According to PET-OMat-S (machine-learned potential), As substituting for Se (site 1 of 2) in MgCd7Se3Te5 (Cm) (1 in 6) has a substitution energy of 1.53 eV.

Measurements on SrCd2As2 (P-3m1) find a = 4.46, c = 7.42 Å. According to HSE, SrCd₂As₂ (#164) has a lattice constant a of 4.482 Å, a lattice constant c of 7.449 Å, a density of 5.924 g/cm³, a mean distance to the nearest neighbour of 2.822 Å and a mean distance from Sr to its 6 nearest neighbours of 3.194 Å.